Compound, Space group, System, experimental value, Method, Result
CoAl15Sn8O32, P1, -, -, DFT (r2SCAN), calculated energy gap 0.87 eV
Ag4CdGe2S7, Cc, -, -, DFT (r2SCAN), D_calc 4.78 g/cc; E_hull (compound itself excluded from the hull) 4 meV/atom; atomisation energy per atom 3.31 eV/atom
NaLaPdO3, C2/m, -, -, DFT (r2SCAN), formation energy -2.16 eV/atom
Zr2RuGa3, P63/mmc, (11-20) surface, -, r2SCAN+rVV10, work function φ 4.15 eV
Ga5P3Te3, Pmm2, -, -, hybrid DFT (HSE06), calculated lowest direct bandgap 0.49 eV; D_calc 5.00 g/cc; E_hull (compound itself excluded from the hull) 42 meV/atom
Ba3Y4O9, R-3, -, "Ba3Y4O9 (R3): band gap 5.59 eV (powder, diffuse reflectance)", hybrid DFT (HSE06), calculated energy gap 5.06 eV
Pt2Mo-type VNi2, Immm, "(110) surface, no spin", -, r2SCAN+rVV10, work function φ 5.05 eV
Al2Te4O11, P2_1/c, "(10-2) face, atoms: as cut, against: InP", -, "band alignment (HSE06, as a correction to r2SCAN)", "HSE06 conduction band offset relative to InP 1.03 eV; HSE06 hole injection barrier from InP 1.68 eV; HSE06 min(CBO, VBO) vs. InP 1.03 eV"